Task: estimate the DFT-PBEsol result for Al2Fe3Si4 in Cmcm.
Answer: magnetic moment per atom 0.0 μ_B/atom

Task: estimate the optB86b-vdW result for infinite-layer LaNiO2 (remark: in its own antiferromagnetic order).
Answer: magnetic moment per atom 0.0 μ_B/atom

Q: What does vdW-DF2 give for Mn15Si26 in I-42d?
A: The magnetic moment per atom is 0.0 μ_B/atom.

Q: What does HSE06+D3 give for Er in P63/mmc (remark: 4f moments left out)?
A: The magnetic moment per atom is 0.6 μ_B/atom.
Experiment gives Er (P63/mmc) a saturation moment per atom of 9.1 μB.

Task: estimate the DFT-PBE result for Fe2Ge3 in P-4c2.
Answer: magnetic moment per atom 0.0 μ_B/atom

Q: What does r2SCAN+D4 give for spinel MnCr2S4 in Fd-3m?
A: The magnetic moment per atom is 0.9 μ_B/atom.
Experimentally, it has a net moment of 0.176 μB/atom (roughly, in a non-collinear structure of the Yafet–Kittel type, at 1.8 K, by SQUID magnetometry, on a single crystal).

Q: What does optB88-vdW give for spinel Ni3S4?
A: The magnetic moment per atom is 0.0 μ_B/atom.

Task: estimate the PBE+U result for Co3Sn2S2 in R-3m.
Answer: magnetic moment per atom 0.4 μ_B/atom
As measured, it has a saturation moment per atom of 0.124 μB (shandite, single crystal).

Q: What does PBE+D3 give for VAu2 in Cmcm (remark: in its own antiferromagnetic order)?
A: The magnetic moment per atom is 0.0 μ_B/atom.

Task: estimate the r2SCANh result for Al2Gd in Fd-3m.
Answer: magnetic moment per atom 2.5 μ_B/atom
In experiments on it, the saturation moment per atom is 2.37 μB (printed per Gd atom).

Q: What does vdW-DF-cx give for Heusler GaHfPd2?
A: The magnetic moment per atom is 0.0 μ_B/atom.

Task: estimate the PBE0 result for post-perovskite CaIrO3 (remark: in its own antiferromagnetic order).
Answer: magnetic moment per atom 0.0 μ_B/atom
Experiment gives it a saturation moment per atom of 0.008 μB (polycrystal, 5 K, SQUID magnetometry).

Task: estimate the PBE+D3 result for Cr5Ge3 in I4/mcm (remark: in its own antiferromagnetic order).
Answer: magnetic moment per atom 0.0 μ_B/atom

Q: What does vdW-DF-cx give for pyrite-type NiS2 in Pa-3 (remark: in its own antiferromagnetic order)?
A: The magnetic moment per atom is 0.0 μ_B/atom.

Q: What does RPBE give for C14 Laves phase NbFe2 in P63/mmc?
A: The magnetic moment per atom is 0.4 μ_B/atom.

Q: What does LAK give for lacunar spinel GaV4Se8 in F-43m?
A: The magnetic moment per atom is 0.4 μ_B/atom.
When GaV4Se8 (rhombohedral lacunar spinel, R3m) is measured, the saturation moment per atom is 0.06462 μB (single crystal, in a saturating field, SQUID magnetometry).

Task: estimate the AM05 result for WAl4 in Cm.
Answer: magnetic moment per atom 0.0 μ_B/atom

Task: estimate the HSEsol result for sphalerite-type CuF.
Answer: magnetic moment per atom 0.0 μ_B/atom

Q: What does r2SCAN+U+rVV10 give for FeOCl in Pmmn (remark: in its own antiferromagnetic order)?
A: The magnetic moment per atom is 0.0 μ_B/atom.

Task: estimate the vdW-DF-cx result for alpha-Cr (remark: in its own antiferromagnetic order).
Answer: magnetic moment per atom 0.0 μ_B/atom

Q: What does r2SCAN+U give for RbFeMo2O8 in P-3m1 (remark: in its own antiferromagnetic order)?
A: The magnetic moment per atom is 0.0 μ_B/atom.

Q: What does vdW-DF-cx give for CsGdHgSe3 in Cmcm (remark: in its own antiferromagnetic order)?
A: The magnetic moment per atom is 0.0 μ_B/atom.

Task: estimate the r2SCAN+rVV10 result for C14 Fe2Sc.
Answer: magnetic moment per atom 1.1 μ_B/atom
Measurements on it find a net moment of 0.773 μB/atom (at 4 K, from magnetisation isotherms, on a powder).

Q: What does optB86b-vdW give for B6LaNi12 in Cmc2_1?
A: The magnetic moment per atom is 0.0 μ_B/atom.